Calculated properties

* Ba4Ag3Mn2O4Se4 (Ibam): DFT (r2SCAN) (remark: the magnetic order is undecided) maximum magnetic moment on an individual atom 3.80 Bohr magnetons, net magnetization 0.00 T, magnitude of the spin polarization at the Fermi level 0.00 %, energy change from FM to the most stable non-FM ordering -2 meV per magnetic atom
* CaCu2O2 (I4_1/amd): r2SCAN+U+rVV10 formation energy per atom -1.63 eV/atom
* B27 hafnium monoboride(102) surface: DFT-PBEsol work function 4.12 eV
* Be2C (beryllium carbide) (Fm-3m): DFT (r2SCAN) net magnetic moment μ 0.00 μB per atom
* Ag4Au3 (Immm): DFT (r2SCAN) shear modulus μ 29 GPa, Young's modulus of elasticity 82 GPa
* Th3N4 (R-3m): DFT (r2SCAN) formation energy per atom -1.84 eV/atom; vs lab value: formation enthalpy -1315 kJ/mol (298.15 K, National Bureau of Standards evaluation of thermochemical measurements)
* D023 zirconium trialuminide: isotropic Eliashberg theory in r2SCAN superconducting transition temperature from isotropic Eliashberg theory 0.0 K
* Fe6Co(01-18) surface (R-3m): DFT (r2SCAN) surface energy σ 2.73 J m⁻²
* VCoSb (F-43m): DFT (r2SCAN) V/N 16.4 Å³/atom
* Ba3Cr2S6 (R-3c), temperature: 300: hybrid DFT (HSE06) fractional four-phonon scattering rate Γ4/Γ_tot of heat-carrying phonons at 300 K from the HSE06 Boltzmann transport equation (BTE) 5.3 %, Λ50 at 300 K (phonon BTE, HSE06) 21.4 nm
* Hg2ZnS3(100) surface (Cmc2_1): DFT (r2SCAN) ionisation energy 5.96 eV
* HgZn2Te3 (Cc): DFT (r2SCAN) formation energy per atom -0.44 eV/atom